MnPS4 [P-1, no. 2] was studied in r²SCAN+rVV10, where its calculated smallest valence-to-conduction band separation at the same k-point equals 0.88 eV. CsRbS [F-43m, no. 216] was studied in r2SCAN meta-GGA, where its net magnetic moment μ equals 0.00 Bohr magnetons per atom. CsAs4O6F [P1, no. 1] was studied in r²SCAN+rVV10, where its density equals 4.17 g/cm³, its energy relative to the most stable decomposition products equals 47 meV per atom and its cohesive energy E_c equals 4.11 eV atom⁻¹. Within r²SCAN+U+rVV10, SrMn2O4 [P2_1/m, no. 11] is found to have a calculated smallest valence-to-conduction band separation at the same k-point of 2.06 eV. HfHg3 [Pm-3m, no. 221] was studied in r2SCAN meta-GGA, where its G equals 26 GPa and its elastic modulus equals 72 GPa. Within r2SCAN meta-GGA, Ag3Pd3O8 [R-3m, no. 166] (remark: the magnetic order is undecided) is found to have a highest magnetic moment on any atom of 0.05 μ_B, a volume magnetization μ_0M of 0.04 T, an absolute spin polarisation at the Fermi level of 36 % and a FM stabilisation energy against the most favourable competing order of 0.8 meV per magnetic atom. Ho3Mg3PtIn2 [P-62m] (element: H) was studied in r2SCAN meta-GGA (remark: 4f levels left out), where its mean binding energy of hydrogen in the interstices equals 0.38 eV atom⁻¹, its volumetric swelling on hydrogen uptake equals 0.2 %, its hydrogen atoms accommodated per host formula unit equals 1, its decomposition energy after filling with hydrogen (negative if stable) equals 56 meV per atom and its magnitude of the volume change per added H atom equals 0.3 Å³. Within r²SCAN+rVV10, CdInAlSe4 [I-4, no. 82] is found to have a calculated smallest valence-to-conduction band separation at the same k-point of 1.91 eV. TlAc2CuSe4 [Cmcm, no. 63] was studied in r²SCAN+rVV10, where its density equals 7.06 g/cm³, its energy relative to the most stable decomposition products equals 73 meV per atom and its cohesive energy E_c equals 4.68 eV atom⁻¹. Within HSE06 hybrid DFT, KTlF4 [P3_121, no. 152] is found to have a volume of 16.3 Å³ per atom. TaOsP [Pnma] was studied in r2SCAN meta-GGA, where its E_f equals -0.62 eV atom⁻¹. Within r2SCAN meta-GGA, CsAuO2 [Immm, no. 71] is found to have an E_f of -0.89 eV atom⁻¹. Mo2S3 (molybdenum(III) sulfide) [P2_1/m, no. 11] was studied in r²SCAN+D4 (remark: the magnetic order is undecided), where its highest magnetic moment on any atom equals 0.10 μ_B, its volume magnetization μ_0M equals 0.02 T, its absolute spin polarisation at the Fermi level equals 31 % and its FM stabilisation energy against the most favourable competing order equals 4 meV per magnetic atom. Within HSE06 hybrid DFT, LaHfTaO6 [Cm] is found to have a calculated smallest valence-to-conduction band separation at the same k-point of 5.18 eV, a density of 8.57 g/cm³ and an energy relative to the most stable decomposition products of 145 meV per atom. SrZrGeO5 [C2/c, no. 15] was studied in HSE06 hybrid DFT, where its calculated E_g equals 5.52 eV. Be3As2 (beryllium arsenide) [P4_2/nmc, no. 137] was studied in r²SCAN+rVV10, where its phonon frequency with the largest IR intensity equals 341 cm⁻¹, its band strength A of the most intense infrared absorption equals 1563 km/mol per formula unit, its ΣI_IR/V (all modes) equals 50.03 km/mol per Å³, its fraction of the total IR intensity in the strongest line equals 42 % and its maximum phonon frequency ω_max at the Gamma point (no NAC) equals 615 cm⁻¹. As2TeSe2 [Cm, no. 8] was studied in r²SCAN+rVV10, where its volume equals 28.4 Å³ per atom. Within r2SCAN meta-GGA, Mo2IBr6 [Cm, no. 8] is found to have a calculated E_g of 0.92 eV. CrCo4Al3 [Im-3m, no. 229] was studied in DFT (PBE), where its net magnetic moment μ equals 0.38 Bohr magnetons per atom. Within r²SCAN+U, LiAlVF6 [P-31c, no. 163] is found to have a density of 3.65 g/cm³. Li2Gd2GaGe [P-6m2, no. 187] was studied in r2SCAN meta-GGA, where its volume equals 21.1 Å³ per atom. CuCd2InSe4 [I-42m, no. 121] was studied in HSEsol, where its calculated smallest valence-to-conduction band separation at the same k-point equals 1.01 eV, its density equals 5.77 g/cm³ and its energy relative to the most stable decomposition products equals 7 meV per atom. As measured, CuCd2InSe4 (alloy, F-43m) has a band gap of 1.05 eV. Within HSE06 hybrid DFT, TiO2 (titanium(IV) oxide) [P6_222, no. 180] is found to have a calculated smallest valence-to-conduction band separation at the same k-point of 5.19 eV, a density of 2.26 g/cm³ and an energy relative to the most stable decomposition products of 74 meV per atom. In the lab, TiO2 (anatase, I41/amd) shows a smallest direct gap of 3.5 eV. In the lab, TiO2 (phase not stated) shows a density of 4.23 g/cm³ (fully dense). Within DFT (PBE), SrIr2P2 [P3_121, no. 152] is found to have a calculated smallest valence-to-conduction band separation at the same k-point of 0.32 eV. Within DFT (PBE), CaFeRh2B2 [Cmmm, no. 65] is found to have a volume of 12.5 Å³ per atom. Al(SeO3)Br·6H2O [R3] was studied in HSE06 hybrid DFT, where its calculated E_g equals 6.77 eV. Ni(OH)2 (nickelous hydroxide) [Cm, no. 8] was studied in r²SCAN+rVV10, where its volume equals 7.3 Å³ per atom. When Ni(OH)2 (P-3m1) is measured, the volume is 7.80 Å³/atom (293 K, diffraction). Within HSE06 hybrid DFT, KNaAl2H8 [R-3] is found to have a calculated E_g of 6.13 eV. Within r2SCAN meta-GGA, TiWFeB2 [Cmmm] is found to have an E_f of -0.63 eV atom⁻¹. Within r²SCAN+U, LiNiFe4O8 [C2/m] is found to have a volume of 10.2 Å³ per atom. YFe3NiB [P6/mmm, no. 191] was studied in r2SCAN meta-GGA, where its volume equals 13.1 Å³ per atom. Within r²SCAN+D4, tetragonal germanium monophosphide is found to have an E_f of 0.06 eV atom⁻¹. Measurements on GeP (C2/m) find a formation enthalpy of -0.11 eV/atom (298.15 K).